Simulation summary

At the r2SCAN level, HfZr3Fe6Al2 (R3m) shows an enthalpy of formation of -0.30 eV atom⁻¹.
At the r2SCAN level, B4 Mg1 Mo1 (Pbam, No. 55) shows a total magnetic moment per atom of 0.00 Bohr magnetons per atom.
At the r2SCAN level, N2 Pt2 Zr3 (P6$_{3}$/mmc, No. 194) shows a theoretical density of 10.89 g cm⁻³, an E$_{hull}$ (compound itself excluded from the hull) of 279 meV per atom, a cohesive energy of 6.76 eV atom⁻¹ and an electronic density of states at the Fermi level N(E$_{F}$) of 0.08 per eV per atom.
At the derived from a search for surface states (r²SCAN+rVV10) level, Ag1 Al1 Te3 Zn1 (C222$_{1}$, No. 20) (remark: may differ on a face or cut of like energy) shows a surface-to-bulk band gap ratio (semilocal DFT) of 100 %.
According to r2SCAN, Au1 Bi1 Cl4 (P4$_{1}$22, No. 91) has an enthalpy of formation of -0.81 eV atom⁻¹.
At the G0W0 with spin-orbit coupling level, Ca2 Ge1 I2 Sr1 (F222, No. 22) shows a computed energy gap of 1.43 eV.
At the r2SCAN level, the (0001) facet of Co1 Ni3 Te8 (P-3m1, No. 164) (non-spin-polarized) shows a surface energy of 0.13 J/m^2.
At the r²SCAN+rVV10 level, the (110) facet of As6 Ge2 Pt9 (Fm-3m, No. 225) shows a work function of 4.75 eV.
At the r2SCAN level, Ce1 O16 Th7 (Fmmm, No. 69) shows a theoretical density of 9.64 g cm⁻³, an E$_{hull}$ (compound itself excluded from the hull) of 3 meV per atom and a cohesive energy of 7.92 eV atom⁻¹.
According to r2SCAN, Ga1 Mg3 N1 (Pm-3m, No. 221) has a total magnetic moment per atom of 0.00 Bohr magnetons per atom.
According to r2SCAN, B12 Ce1 In9 O36 Sc2 (P3, No. 143) (remark: the magnetic order is undecided) has a total magnetic moment per atom of 0.02 Bohr magnetons per atom.
At the r2SCAN level, Sc2InS4 (Fd-3m) shows a total magnetic moment per atom of 0.00 Bohr magnetons per atom.
According to r2SCAN, Cu3 S2 Se2 Ta1 (Cmm2, No. 35) has an enthalpy of formation of -0.67 eV atom⁻¹.
According to HSE06, Ca1 Cd1 O12 Pb2 Te2 (P-3, No. 147) has a computed energy gap of 2.80 eV.
According to HSE06, As1 Co3 Ga1 Si1 Ta3 (P2$_{1}$2$_{1}$2$_{1}$, No. 19) has a computed energy gap of 0.00 eV.
According to r2SCAN, K2TiO2(O2) (C2/c) has an enthalpy of formation of -2.26 eV atom⁻¹.
According to r2SCAN, Rh1 Se4 Tl1 Zn2 (R-3m, No. 166) has a computed energy gap of 0.94 eV.
At the PBEsol level, Cu1 Na1 O2 (C2/m, No. 12) shows a computed energy gap of 0.46 eV.
At the r2SCAN level, Nb2 Sn1 Ta1 (P4/nmm, No. 129) (non-spin-polarized) shows an average volume per atom of 19.1 Å^3/atom.
According to r²SCAN+rVV10, Bi2 In11 Se16 (R-3m, No. 166) has a total magnetic moment per atom of 0.00 Bohr magnetons per atom.
According to HSEsol, Bi2 Cd8 Mg15 Se23 (P1, No. 1) has an enthalpy of formation of -1.05 eV atom⁻¹.
According to r²SCAN+rVV10, Cu4 I4 Ir1 Ni1 Pt4 Te11 (C2/m, No. 12) has an average volume per atom of 26.2 Å^3/atom.
According to r2SCAN, the (109) facet of Ni3 P3 Zr1 (I4/mmm, No. 139) (non-spin-polarized) has a surface energy of 0.97 J/m^2.
According to HSE06, 2H delafossite CuAlO$_{2}$ has a computed min. direct gap of 3.94 eV.
According to r2SCAN, the (10-14) facet of B4 C2 La1 Th1 (R-3m, No. 166) has a surface energy of 1.48 J/m^2.
At the HSE06 level, Be2GaPN4 (Pnma) shows a smallest HSE06 direct gap between the first and second conduction bands near the band edge (up to 5 eV) of 0.32 eV.
At the the study of adsorption in HSE06 (starting from r²SCAN+rVV10's structures) level, the (010) facet of Be1 Cu1 Ga1 Se3 (Cc, No. 9) (slab: large) shows a CO adsorption energy (HSE06) of -0.56 eV.
At the r²SCAN, of the electrons alone, at long wavelengths level, scheelite-type LaAsO$_{4}$ shows an index of refraction of 1.931 and a birefringence δ of 0.016.
At the r2SCAN level, the (010) surface of LaReBeB3 (Cmmm) shows a surface energy of 2.07 J/m^2.
According to optB88-vdW, F32 Ge7 Hf3 Tc1 Ti1 (Cm, No. 8) (remark: the magnetic order is undecided) has a maximum local moment m$_{max}$ of 3.43 Bohr magnetons and a saturation magnetic polarisation J$_{s}$ of 0.09 T.
According to r²SCAN+rVV10, Cu2S (P21) has an average volume per atom of 14.4 Å^3/atom. Experimentally, Cu2S (P43212) has a volume of 15.02 Å³/atom (diffraction).
At the HSE06 level, O2 Sr1 (C2/c, No. 15) shows a computed energy gap of 5.18 eV.